DFT results

TaS2 (space group R-3m), +4.5% shear strain between [11-20] and [1-100]
functional: HSE06+D3(BJ)
remark: without LO-TO splitting
highest-frequency Γ mode without LO–TO splitting: 402 cm⁻¹
lab value: unstrained TaS2 (2H, P63/mmc): highest zone-centre phonon = 404 cm⁻¹ (single crystal, 300 K, Raman spectroscopy)

Ag3AsO4 (space group P-43n), +3% biaxial strain in the (001) plane, other dimensions held
functional: PET-OMAD-S (machine-learned potential)
remark: without LO-TO splitting
highest-frequency Γ mode without LO–TO splitting: 709 cm⁻¹

β-BaZrF6
functional: SevenNet-l3i5+D3(BJ) (machine-learned potential)
remark: without LO-TO splitting
highest-frequency Γ mode without LO–TO splitting: 547 cm⁻¹

PdAl2 (space group Fm-3m), +2.4% biaxial strain in the (001) plane
functional: hybrid DFT (HSE06)
remark: without LO-TO splitting
highest-frequency Γ mode without LO–TO splitting: 300 cm⁻¹

cubic MgZrF6
functional: DFT (r2SCAN)
remark: without LO-TO splitting
highest-frequency Γ mode without LO–TO splitting: 657 cm⁻¹

Hf2S (space group P63/mmc), +1.2% biaxial strain in the (10-10) plane
functional: hybrid DFT (HSE06)
remark: without LO-TO splitting
highest-frequency Γ mode without LO–TO splitting: 313 cm⁻¹

1T-VS2 (space group P-3m1), +2.25% shear strain between [11-20] and [0001]
functional: r2SCAN+D3(BJ)
remark: without LO-TO splitting
highest-frequency Γ mode without LO–TO splitting: 397 cm⁻¹
lab value: unstrained VS2 (P-3m1): highest zone-centre phonon = 390 cm⁻¹ (powder, 5 K, far-infrared absorption in a CsI pellet)

orthorhombic Ti-W-Co compound TiW2Co (space group Imm2)
functional: MACE-MPA-0 (machine-learned potential)
remark: without LO-TO splitting
highest-frequency Γ mode without LO–TO splitting: 253 cm⁻¹

orthorhombic Cu2SnTe3 (copper tin telluride) (space group Imm2), at 4.5 GPa
functional: DFT (PBEsol)
remark: without LO-TO splitting
highest-frequency Γ mode without LO–TO splitting: 218 cm⁻¹

hexagonal Sc2PBi (space group P63/mmc), at 1.5 GPa
functional: DFT (r2SCAN)
remark: without LO-TO splitting
highest-frequency Γ mode without LO–TO splitting: 309 cm⁻¹

Ta4Rh3 (space group P6/mmm)
functional: PET-OMat-S (machine-learned potential)
remark: without LO-TO splitting
highest-frequency Γ mode without LO–TO splitting: 315 cm⁻¹

NaAgGa2Te4 (space group I-4), -1.5% biaxial strain in the (001) plane
functional: hybrid DFT (HSE06)
remark: without LO-TO splitting
highest-frequency Γ mode without LO–TO splitting: 207 cm⁻¹

tetragonal Au-Ag-Zn compound AuAg2Zn (space group P4/mmm)
functional: DFT (PBEsol)
remark: without LO-TO splitting
highest-frequency Γ mode without LO–TO splitting: 180 cm⁻¹

monoclinic Zn2HfO4 (zinc hafnium oxide) (space group C2/m)
functional: DFT (PBEsol)
remark: without LO-TO splitting
highest-frequency Γ mode without LO–TO splitting: 723 cm⁻¹

orthorhombic ordered Sc0.25Al0.75N (space group Amm2), under biaxial strain of -1% in the (010) plane
functional: DFT (PBEsol)
remark: without LO-TO splitting
highest-frequency Γ mode without LO–TO splitting: 726 cm⁻¹

BeZn3S3Te (space group P3m1)
functional: DFT (PBEsol)
remark: without LO-TO splitting
highest-frequency Γ mode without LO–TO splitting: 571 cm⁻¹

Sc4AlN5 (space group I4/m)
functional: DFT (PBEsol)
remark: without LO-TO splitting
highest-frequency Γ mode without LO–TO splitting: 593 cm⁻¹

monoclinic ordered Mg0.5Hg0.5SnS2 (space group P2/m)
functional: DFT (r2SCAN)
remark: without LO-TO splitting
highest-frequency Γ mode without LO–TO splitting: 253 cm⁻¹

tetragonal Ni-Ta compound NiTa7 (space group P4/mmm)
functional: PET-OMat-S (machine-learned potential)
remark: without LO-TO splitting
highest-frequency Γ mode without LO–TO splitting: 174 cm⁻¹

tetragonal AgCuZnGeTe4 (space group I-4), under biaxial strain of -1.5% in the (001) plane
functional: DFT (PBEsol)
remark: without LO-TO splitting
highest-frequency Γ mode without LO–TO splitting: 220 cm⁻¹

rhombohedral Ti6GaC (titanium gallium carbide) (space group R-3)
functional: DFT (PBEsol)
remark: without LO-TO splitting
highest-frequency Γ mode without LO–TO splitting: 660 cm⁻¹

tetragonal La-Ga compound La3Ga (space group I4/mmm)
functional: PET-OMAD-S (machine-learned potential)
remark: without LO-TO splitting
highest-frequency Γ mode without LO–TO splitting: 102 cm⁻¹

LiRhF6 (space group R-3)
functional: DFT (r2SCAN)
remark: without LO-TO splitting
highest-frequency Γ mode without LO–TO splitting: 638 cm⁻¹

Be2ZnCdS4 (space group Pc)
functional: HSEsol
remark: without LO-TO splitting
highest-frequency Γ mode without LO–TO splitting: 583 cm⁻¹

tetragonal Hf-In-Al compound HfIn2Al (space group I-4m2)
functional: hybrid DFT (HSE06)
remark: without LO-TO splitting
highest-frequency Γ mode without LO–TO splitting: 218 cm⁻¹

trigonal Ge5Si2C (space group P3m1), under uniaxial strain of -0.75% in the [11-20] direction
functional: SevenNet-0 (machine-learned potential)
remark: without LO-TO splitting
highest-frequency Γ mode without LO–TO splitting: 677 cm⁻¹

rhombohedral MgGa2HfO6 (magnesium gallium hafnium oxide) (space group R3), under uniaxial strain of +2.4% in the [11-20] direction
functional: DFT (r2SCAN)
remark: without LO-TO splitting
highest-frequency Γ mode without LO–TO splitting: 683 cm⁻¹

Ba2Te2SeS (space group P1), +1.2% biaxial strain in the (001) plane
functional: DFT (r2SCAN)
remark: without LO-TO splitting
highest-frequency Γ mode without LO–TO splitting: 292 cm⁻¹

monoclinic Ba2YAg5S6 (barium yttrium silver sulfide) (space group C2/m), under biaxial strain of +0.5% in the (010) plane
functional: DFT (r2SCAN)
remark: without LO-TO splitting
highest-frequency Γ mode without LO–TO splitting: 321 cm⁻¹

cubic Lu-Al compound LuAl (space group Pm-3m), under uniaxial strain of +1.6% in the [001] direction
functional: optB86b-vdW
remark: without LO-TO splitting
highest-frequency Γ mode without LO–TO splitting: 234 cm⁻¹

ZnCdSn2P2As2 (space group C2), +2% uniaxial strain along [001]
functional: DFT (PBEsol)
remark: without LO-TO splitting
highest-frequency Γ mode without LO–TO splitting: 320 cm⁻¹

monoclinic ScO2 (scandium oxide) (space group C2/m), +3% strain along the [100] axis, no transverse cell relaxation
functional: PET-OMat-S+D3(BJ) (machine-learned potential)
remark: without LO-TO splitting
highest-frequency Γ mode without LO–TO splitting: 888 cm⁻¹